| formula | symmetry | system | functional | remark | result | experiment |
|---|---|---|---|---|---|---|
| Sr$_{2}$Co$_{2}$O$_{5}$ | Ima2 | - | r2SCAN+U | - | mean atomic volume 13.1 Å^3/atom | volume = 13.36 Å³/atom (diffraction) |
| La$_{3}$Au$_{3}$Bi$_{4}$ | I$\bar{4}$3d | La vacancy, growth conditions giving the lowest defect formation energy | r2SCAN+rVV10 with HSE06 band edges | - | ΔE$_{f}$(q = 0) with the Fermi energy at the VBM 2.23 eV; ΔE$_{f}$(q = -1) with the Fermi energy at the VBM 2.38 eV; ΔE$_{f}$(q = -2) with the Fermi energy at the VBM 2.69 eV; ΔE$_{f}$(q = -3) with the Fermi energy at the VBM 3.00 eV | - |
| lithium orthothioborate | Pnma | interstitial Li | hybrid DFT (HSE06) | further charges may be stable | charge-state transition level (0/+1) referenced to the VBM 3.37 eV; charge-state transition level (0/+1) under the CBM 0.77 eV | - |
| BiNbO4 | C2/c | (11-1) surface, ending in O (out of BiO) over Bi (out of BiO) and O | DFT (r2SCAN) | - | calculated surface bandgap E$_{g}$ 2.53 eV | - |
| 1T-tin disulfide | - | Sb atom occupying a Sn lattice site | r2SCAN+rVV10 with HSE06 band edges | - | unpaired electron count at charge +1 0.00; unpaired electron count at charge 0 1; unpaired electron count at charge -1 0.00 | - |
| Si | - | Pt migration by the interstitial mechanism, diamond-cubic, charge 0 | hybrid DFT (HSE06) | - | energy barrier for migration in three dimensions 0.28 eV | - |
| GdRhIn$_{2}$ | Cmcm | (001) face, In-terminated, with GdRh beneath | DFT (r2SCAN) | - | WF 4.05 eV | - |
| AgVP$_{2}$Se$_{6}$ | P1 | - | r2SCAN+rVV10 | - | mean atomic volume 23.4 Å^3/atom | AgVP2Se6 (C2): volume = 23.35 Å³/atom (diffraction) |
| RhSnS | P2$_{1}$/c | - | r2SCAN with HSE06 band edges | only lower bounds | p-type Fermi-level pinning energy relative to the valence band maximum -0.33 eV; n-type Fermi-level limit below the conduction band edge -0.81 eV | - |
| tetragonal strontium titanate | - | interstitial Ru diffusion, charge state +1, unpaired electrons: 1 | hybrid DFT (HSE06) | The search reached its limit of time before it had tried every likely hop, so a lower path is likelier than usual; The lowest form's or the saddle's largest moves, in the smaller cell and then in HSE06, add up to over 0.8 Å, so HSE06's value is less sure | 3D migration energy barrier E$_{m}$ 2.12 eV | - |
| V2GaC | P63/mmc | (10-10) surface, ending in half a plane of C over V2Ga | DFT (r2SCAN) | - | C surface-atom displacement along the outward normal, referenced to the slab center -0.14 Å | - |
| Nb$_{6}$RuPd | Pm$\bar{3}$ | (100) face, Nb-terminated, with Nb$_{2}$Ru beneath and, on the other side, Nb$_{2}$Pd-terminated, with Nb beneath | DFT (r2SCAN) | - | γ$_{avg}$ 2.59 J/m^2; mean direction-averaged surface stress (tensile positive) 2.9 N/m | - |